## MnPd2In (Fm-3m), at 5 GPa
PBEsol results
remark: without LO-TO splitting
highest phonon wavenumber at q = 0 (without LO–TO splitting): 202 cm-1

## CoSn₂ (cobalt distannide) (Fm3̄m), (001) in-plane biaxial strain of -1%
r2SCAN results
remark: without LO-TO splitting
highest phonon wavenumber at q = 0 (without LO–TO splitting): 192 cm-1

## SrCdBiF (P4/nmm), +1% uniaxial strain along [110]
PBEsol results
remark: without LO-TO splitting
highest phonon wavenumber at q = 0 (without LO–TO splitting): 218 cm-1

## Ba₄CaTe₅ (I4/mmm), (110) in-plane biaxial strain of +2.4%
PBEsol results
remark: without LO-TO splitting
highest phonon wavenumber at q = 0 (without LO–TO splitting): 149 cm-1

## Zr₂GaN (R3̄m)
PBEsol results
remark: without LO-TO splitting
highest phonon wavenumber at q = 0 (without LO–TO splitting): 525 cm-1

## 4H-tin disulfide, under an applied pressure of 6 GPa
rev-vdW-DF2 results
remark: without LO-TO splitting
highest phonon wavenumber at q = 0 (without LO–TO splitting): 362 cm-1
experimental value: SnS2 (P-3m1) at ambient pressure: highest zone-centre phonon = 339 cm⁻¹ (single crystal, room-temperature far-infrared reflectivity)

## Fr₂Na₃Cl₅ (C2/m)
PET-MAD-S 1.6 (machine-learned potential) results
remark: without LO-TO splitting
highest phonon wavenumber at q = 0 (without LO–TO splitting): 176 cm-1

## PdZnF₆ (R3̄)
PBEsol results
remark: without LO-TO splitting
highest phonon wavenumber at q = 0 (without LO–TO splitting): 570 cm-1

## Ba₂LaAuO₆ (Fm3̄m)
PET-MAD-S 1.6+D3(BJ) (machine-learned potential) results
remark: without LO-TO splitting
highest phonon wavenumber at q = 0 (without LO–TO splitting): 659 cm-1

## Sc9Hf2Zr (Immm)
SevenNet-0 (machine-learned potential) results
remark: without LO-TO splitting
highest phonon wavenumber at q = 0 (without LO–TO splitting): 161 cm-1

## Cd₃Hg₂Zn₃S₈ (P3m1), (0001) in-plane biaxial strain of -2%
HSE06 results
remark: without LO-TO splitting
highest phonon wavenumber at q = 0 (without LO–TO splitting): 342 cm-1

## Hf₄GeC₂S (P6̄m2)
PET-OMat-S (machine-learned potential) results
remark: without LO-TO splitting
highest phonon wavenumber at q = 0 (without LO–TO splitting): 583 cm-1

## Ti (P6/mmm)
HSE06 results
remark: without LO-TO splitting
highest phonon wavenumber at q = 0 (without LO–TO splitting): 251 cm-1

## In2Al4P3As3 (P3m1)
MACE-MPA-0 (machine-learned potential) results
remark: without LO-TO splitting
highest phonon wavenumber at q = 0 (without LO–TO splitting): 426 cm-1

## AlSb (aluminum antimonide) (P6₃/mmc), (0001) in-plane biaxial strain of -2%
HSEsol results
remark: without LO-TO splitting
highest phonon wavenumber at q = 0 (without LO–TO splitting): 231 cm-1
experimental value: unstrained AlSb (F-43m): highest zone-centre phonon = 319 cm⁻¹ (infrared reststrahlen reflectivity)

## Pb4CdSTe4 (R-3m)
LDA results
remark: without LO-TO splitting
highest phonon wavenumber at q = 0 (without LO–TO splitting): 189 cm-1

## Ba₂CuAu (P6₃/mmc), uniaxial strain ∥ [11̄00]: +0.75%
PBEsol results
remark: without LO-TO splitting
highest phonon wavenumber at q = 0 (without LO–TO splitting): 147 cm-1

## Pb₅STe₄ (R3m)
r2SCAN results
remark: without LO-TO splitting
highest phonon wavenumber at q = 0 (without LO–TO splitting): 209 cm-1

## Y₃GaO₆ (Cmc2₁), under an applied pressure of 8 GPa
SevenNet-l3i5 (machine-learned potential) results
remark: without LO-TO splitting
highest phonon wavenumber at q = 0 (without LO–TO splitting): 662 cm-1

## In₃GaAlN₅ (Cm)
r2SCAN results
remark: without LO-TO splitting
highest phonon wavenumber at q = 0 (without LO–TO splitting): 700 cm-1

## MgHg₂ZnTe₄ (P3m1), constrained to the CdHg₂ZnTe₄ lattice
r2SCAN results
remark: without LO-TO splitting
highest phonon wavenumber at q = 0 (without LO–TO splitting): 258 cm-1

## TiNb₂Si₂ (P4/mbm)
PET-MAD-S 1.6 (machine-learned potential) results
remark: without LO-TO splitting
highest phonon wavenumber at q = 0 (without LO–TO splitting): 444 cm-1

## Nb₂H (C222)
PET-OMAD-S (machine-learned potential) results
remark: without LO-TO splitting
highest phonon wavenumber at q = 0 (without LO–TO splitting): 1362 cm-1

## HgZnSn₂Sb₄ (I4̄), under an applied pressure of 4.5 GPa
r2SCAN results
remark: without LO-TO splitting
highest phonon wavenumber at q = 0 (without LO–TO splitting): 216 cm-1